Simulation summary

PBE gives tetragonal TaAlCa2O6 (P4/mmm) (remark: without LO-TO splitting) a highest zone-center phonon frequency of 787 cm⁻¹. LDA predicts that rhombohedral YLaO3 (R-3c) (pressurized to 3 GPa) has a calculated band gap of 4.19 eV. vdW-DF-cx gives hexagonal MoWP2Br2 (P-6m2) a volume of 18.4 Å³ per atom. PBEsol predicts that Cd2YCP (P4mm) has a volume of 19.4 Å³ per atom. PBE gives HfZrTiN3 (P3m1) (+1% biaxial strain in the (0001) plane, other dimensions held) a calculated band gap of 0.00 eV. LDA gives Ag3Cu3Sn2 (Pmm2) a density of states within about 0.2 eV of the Fermi level of 0.282 states/eV per atom. r²SCAN+D3(BJ) gives hexagonal La2O3 (P-3m1) a calculated band gap of 4.24 eV. As measured, it has a band gap of 5.8 eV (hexagonal). PBE predicts that GaSc3N4 (P4/mmm) has a lattice constant a of 3.169 Å, a lattice constant c of 8.911 Å, a density of 4.837 g/cm³ and a mean distance to the nearest neighbour of 2.193 Å. GLLB-SC gives trigonal Mg2BaP2 (P-3m1) a calculated smallest direct gap of 3.143 eV. PBEsol gives monoclinic SnC2O6 (C2) a hole mass (harmonic mean over directions) of 2.034 m_e. LDA gives rhombohedral SnBi2PbO6 (R3) ((10-10) in-plane biaxial strain of -1%) a volume of 15.0 Å³ per atom. rev-vdW-DF2 predicts that orthorhombic ReMoS3Se (Pmm2) (uniaxial [010] strain of +0.8%) has a density of states within about 0.4 eV of the Fermi level of 0.436 states/eV per atom, an energy relative to the unstrained cell of 0.104 meV/atom and a uniaxial stress, positive in tension of 0.381 GPa. optB88-vdW gives monoclinic W4Se3Te5 (Pm) ((001) in-plane biaxial strain of +1.5%) a volume of 25.8 Å³ per atom. PBEsol gives BaCaSn2O6 (Pmm2) a density of 6.210 g/cm³, a mean distance to the nearest neighbour of 2.152 Å, a lattice constant a of 4.070 Å, a lattice constant b of 5.768 Å, a lattice constant c of 5.819 Å and a mean distance from the Sn site to its 6 nearest neighbours of 2.047 Å. r2SCAN gives B2 GaCo (Pm-3m) a lattice constant a of 2.844 Å, a density of 9.289 g/cm³, a mean distance to the nearest neighbour of 2.463 Å, a shortest distance from Co to its first shell of neighbours of 2.463 Å and a longest distance from Co to its first shell of neighbours of 2.463 Å. In the lab, it shows a = 2.878 Å (diffraction). MS2 gives tetragonal In2CO (P4/mmm) ((001) in-plane biaxial strain of +2%) a density of states within about 0.2 eV of the Fermi level of 0.148 states/eV per atom.